Simulation summary

MnCrSeTe (space group P3m1, No. 156); DFT-PBEsol (remark: doubtful: the run may have ended in a false, metastable or unconverged electronic or spin state); mean density of states in a window of roughly ±0.2 eV centred on EF 1.133 states/eV per atom; mean carrier speed at the Fermi energy 1.935 10⁵ m/s
B2Al2Sb3As (space group R3m, No. 160); PET-OMAD-S (machine-learned potential); lowest zone-center optical phonon frequency (negative if imaginary) 34.33 cm-1
HfSSe (space group P3m1); DFT (LDA); atomic volume 22.0 Å³ per atom
2H-Si, +1% axial strain along [1-100] at fixed cross-section; DFT (LDA); strain energy Es 1.171 meV atom⁻¹; applied uniaxial stress (σ > 0 for tension) 1.909 GPa
MgZnO2 (space group P-6m2); PBE+U; electron effective mass 0.26 m0
RuMn (space group Pm-3m, No. 221); WC; net magnetization 1.52 μ_B/atom
α-SnO (space group P4/nmm), +1.5% biaxial strain in the (001) plane; PBE+D3(BJ); calculated band-gap energy 0.23 eV [experiment: unstrained SnO (P4/nmm): band gap = 0.7 eV]
Ni3PdGe4 (space group Pm, No. 6); DFT-PBE; mean density of states in a window of roughly ±0.2 eV centred on EF 0.321 states/eV per atom